CrFe (Pm-3m, cubic), (1+1) SL
functional: revPBE
net spin moment: 0.92 μB/atom
measured: Fe0.5Cr0.5 (alloy, Im-3m): saturation moment per atom = 0.93 μB (saturation magnetisation at 0 K)

Bi2SSe2, ultrathin sheet
functional: PBE+D3(BJ)
cell length a: 4.072 Å
average nearest-neighbor distance ⟨dNN⟩: 2.873 Å
thickness excluding van der Waals radii: 6.860 Å

HfSe2, ultrathin sheet, bilayer, parallel stacking, Se over Hf
functional: PBE+D3(BJ)
E_vac − E_VBM: 5.44 eV

ZrAlFe4 (F-43m, cubic), (1+1) SL
functional: DFT (PBEsol)
atomic volume: 12.8 A^3/atom

MoTe2, ultrathin sheet, bilayer, 180° twist, Te above a hollow site
functional: r2SCAN+rVV10
E_vac − E_VBM: 5.05 eV

InAlAsBi (Pmm2, orthorhombic)
functional: rSCAN
remark: doubtful: it includes the strain energy of another functional's geometry
enthalpy of formation: -0.20 eV per atom

ZrSSe, sheet, two layers, parallel, Se over Zr
functional: DFT-LDA
binding energy per unit area between the two layers: 0.159 J/m²

PtS2, sheet, two layers, parallel, S over Pt
functional: PBE+D3(BJ)
theoretical band-gap energy: 1.19 eV

RbLaHf2O6 (Amm2, orthorhombic)
functional: HSE06@PBE
theoretical band-gap energy: 5.47 eV

half-Heusler ZrNiGe (F-43m, cubic)
functional: DFT (PBEsol)
bulk modulus K: 152 GPa

ordered Cd0.5Hg0.5S (Pca21, orthorhombic), (2+2) SL
functional: r2SCAN meta-GGA
harmonic average of the effective mass of holes over crystal directions: 0.239 m0

HfZrCN (P3m1, trigonal), (2+2) SL
functional: DFT (PBE)
DOS within ~0.4 eV of EF: 0.248 states/eV per atom

SnZnSe2, ultrathin sheet, bilayer, 0° twist, Se at the hollow site
functional: PBE+D3(BJ)
remark: doubtful
electron affinity: 5.58 eV

MnCdPI (P3m1, trigonal)
functional: MACE-MPA-0 (machine-learned potential)
atomic volume: 24.4 A^3/atom

BeBrCl (Pban, orthorhombic), (2+2) SL
functional: PBE+D3(BJ)
density: 2.803 g/cm3
average nearest-neighbor distance ⟨dNN⟩: 2.094 Å
cell length a: 5.402 Å
length of lattice vector b: 10.21 Å
length of lattice vector c: 10.69 Å
avg. distance from Br to its 2 NNs: 2.188 Å

Y2Te2Se, ultrathin sheet, two monolayers in the same orientation, tellurium above tellurium
functional: PBE+D3(BJ)
electron affinity: 4.99 eV

ordered GaSe0.5S0.5, ultrathin sheet, bilayer, 180° twist, Se on top of S
functional: HSE06 hybrid DFT
remark: doubtful
electron affinity: 3.87 eV

TaS2, sheet, two layers, parallel, S over Ta
functional: rev-vdW-DF2
DOS within ~0.2 eV of EF: 0.516 states/eV per atom
binding energy per unit area between the two layers: 0.374 J/m²

ordered Cd0.5Hg0.5S0.5Se0.5 (P2221, orthorhombic), (1+1) SL
functional: r2SCAN meta-GGA
theoretical band-gap energy: 0.26 eV

Co6NiPd (Pmm2), 1 + 1 superlattice
functional: r2SCAN+rVV10
remark: doubtful: it includes the strain energy of another functional's geometry
enthalpy of formation: 0.04 eV per atom

ordered ScTa0.5Nb0.5O4 (P2, monoclinic), (1+1) SL
functional: MACE-MPA-0 (machine-learned potential)
bulk modulus K: 162 GPa

ordered In0.5Ga0.5S0.5Se0.5, ultrathin sheet, bilayer, 180° twist, Se on top of Ga
functional: HSE06@PBE
remark: doubtful
E_vac − E_VBM: 6.39 eV

La2CF (R-3m, rhombohedral)
functional: PET-MAD-S 1.6 (machine-learned potential)
atomic volume: 19.8 A^3/atom

ordered Ba0.5Sr0.5Cd2As2 (P-3m1, trigonal), (1+1) SL
functional: r2SCAN meta-GGA
theoretical band-gap energy: 0.65 eV